When triclinic As1 Cd1 Ge2 Mg1 P3 [P1, no. 1] (uniaxially strained by +3% along [010]) is calculated with DFT (PBEsol) (remark: doubtful), the static dielectric constant is 14.
We ran DFT (r2SCAN) on rhombohedral Bi1 Lu1 O3 [R-3, no. 148] (at 6 gigapascals) and found that its static dielectric constant is 25.
When cubic ordered Mg0.75Zn0.25Te [P-43m, no. 215] (+4.5% biaxial strain parallel to (111)) is calculated with AM05, the static dielectric constant is 10.
We ran r2SCAN+D3(BJ)-ATM on K6OTe2 [Fm-3m] and found that its static dielectric constant is 8.
We ran DFT (r2SCAN) on tetragonal Al1 Rb1 S4 Zn2 [I-42m, no. 121] and found that its static dielectric constant is 10.
When trigonal F6 K2 Zr1 [P-31m, no. 162] is calculated with r2SCAN+D3(BJ)-ATM, the static dielectric constant is 6.
We ran DFT (PBEsol) on tetragonal Ag1 Ga2 Li1 S4 [I-42m, no. 121] and found that its static dielectric constant is 9.
We ran r2SCAN+D3(BJ) on ZnO [F-43m] (remark: doubtful) and found that its static dielectric constant is 9. In the lab, ZnO (P63mc) shows a static permittivity of 9 (300 K, bulk).
We ran DFT (r2SCAN) on tetragonal Cs1 Rb1 Te1 [P4/nmm, no. 129] (+1.5% biaxial strain parallel to (001)) and found that its static dielectric constant is 6.
When chalcopyrite CuAlS2 [I-42d, no. 122] (uniaxially strained by +2% along [001]) is calculated with r2SCAN+D3(BJ), the static dielectric constant is 8. In experiments on unstrained CuAlS2 (I-42d), the static permittivity is 7.78 (average over crystal directions).
We ran DFT (PBEsol) on monoclinic As1 Ge2 Mg2 P3 [C2, no. 5] (remark: doubtful) and found that its static dielectric constant is 13.
We ran DFT (PBEsol) on orthorhombic Cu3 S2 Ta1 Te2 [Cmm2, no. 35] (at 2 gigapascals) and found that its static dielectric constant is 9.